MnCo3 (P4/mmm) by r²SCAN => net magnetic moment μ 2.22 μ_B/atom; vs experiment: Co0.75Mn0.25 (alloy, Fm-3m): saturation moment per atom = 0.5 μB (magnetisation)
VPt2Ga (P63/mmc) by r²SCAN => net magnetic moment μ 0.32 μ_B/atom
MnCoFe6Pd2Ni2 (Pm), superlattice, 2/2 stacking by HSE06 => net magnetic moment μ 2.17 μ_B/atom
Fe2GaGe (Fm-3m) by LDA => net magnetic moment μ 0.01 μ_B/atom
Sc4Mn2Fe2Si3Ge (Pm), superlattice, 4/4 stacking by HSEsol => net magnetic moment μ 1.08 μ_B/atom
MoFePt2 (P4/mmm) by r²SCAN => net magnetic moment μ 0.88 μ_B/atom
Co4Rh (I4/m) by PBEsol => net magnetic moment μ 1.49 μ_B/atom
CoAg2NiAl4 (Pmmm) by HSE06 => net magnetic moment μ 0.13 μ_B/atom